{"compound": "GeSi2S6", "space_group": "C2/c", "method": "HSE06", "calculated E_gap [eV]": 2.8}
{"compound": "double perovskite CuSr2TeO6", "method": "HSE06", "calculated E_gap [eV]": 3.5}
{"compound": "AgHg2GaTe4", "space_group": "I-42m", "method": "HSE06", "calculated E_gap [eV]": 0.6}
{"compound": "CuInSnSe4", "space_group": "Imma", "measured": "CuInSnSe4 (tetragonal): band gap 0.71 eV", "method": "HSE06", "calculated E_gap [eV]": 0.5}
{"compound": "AgCuCdSiS4", "space_group": "I-4", "method": "HSE06", "calculated E_gap [eV]": 2.1}
{"compound": "SnCu2Tl2S4", "space_group": "Ibam", "measured": "band gap 1.4 eV (powder)", "method": "r2SCANh", "calculated E_gap [eV]": 1.1}
{"compound": "ilmenite-type MgGeO3", "measured": "MgGeO3 (Pbca): optical gap 5.68 eV (polycrystal, 295 K, diffuse reflectance)", "method": "DD-RSH-CAM with spin-orbit coupling", "calculated E_gap [eV]": 7.7}
{"compound": "SrP2O6", "space_group": "P2_1/c", "measured": "SrP2O6 (amorphous): optical gap 6.8 eV (metaphosphate glass, thin sample, edge at 180 nm, VUV transmission edge)", "method": "an optimally tuned hybrid with spin-orbit coupling", "calculated E_gap [eV]": 9.8}
{"compound": "Al3AgY2", "space_group": "Cm", "method": "PBEsol", "calculated E_gap [eV]": 0.0}
{"compound": "CdGdCsTe3", "space_group": "Cmcm", "method": "HSE06", "calculated E_gap [eV]": 2.2}
{"compound": "ScSBr", "space_group": "Pmmn", "method": "HSE06", "calculated E_gap [eV]": 3.2}
{"compound": "Rb2InTe2", "space_group": "P21/c", "method": "DD-RSH-CAM with spin-orbit coupling", "calculated E_gap [eV]": 2.6}
{"compound": "TlPr3O6", "space_group": "Ia-3", "method": "r2SCAN", "remark": "4f levels left out", "calculated E_gap [eV]": 1.4}
{"compound": "Nb2Ce5O12", "space_group": "C2/m", "method": "HSE06", "calculated E_gap [eV]": 0.2}
{"compound": "NaNbO2", "space_group": "P63/mmc", "method": "HSE06", "calculated E_gap [eV]": 2.3}
{"compound": "GaAl2N3", "space_group": "Cm", "measured": "GaAl2N3 (alloy, P63mc): band gap 4.87 eV (film, optical transmittance and reflectance)", "method": "DD-r2SCANH with spin-orbit coupling", "calculated E_gap [eV]": 5.5}
{"compound": "AlO(OH)", "space_group": "Pmn21", "method": "DD-r2SCANH", "calculated E_gap [eV]": 9.9}
{"compound": "Sn2CdCaAs4", "space_group": "I-4", "method": "r2SCAN+rVV10", "calculated E_gap [eV]": 0.5}
{"compound": "Al3YN4", "space_group": "Cm", "method": "G0W0 with spin-orbit coupling", "calculated E_gap [eV]": 4.1}
{"compound": "Gd3Si2O8Br", "space_group": "Ima2", "method": "HSE06", "calculated E_gap [eV]": 5.7}
{"compound": "CoSbS", "space_group": "P2_13", "measured": "CoSbS (Pbca): band gap 0.69 eV (polycrystal, Arrhenius slope of the intrinsic resistivity above 700 K)", "method": "HSE06", "calculated E_gap [eV]": 1.4}
{"compound": "Ga4Ca", "space_group": "I4/mmm", "method": "r2SCAN", "calculated E_gap [eV]": 0.0}
{"compound": "MgPo", "space_group": "F-43m", "method": "DD-r2SCANH with spin-orbit coupling", "calculated E_gap [eV]": 1.7}
{"compound": "BiTaO4", "space_group": "Pnna", "system": "start: r²SCAN", "measured": "BiTaO4 (phase not stated): band gap 2.7 eV", "method": "GW (G₀W₀@r2SCAN)", "calculated E_gap [eV]": 4.6}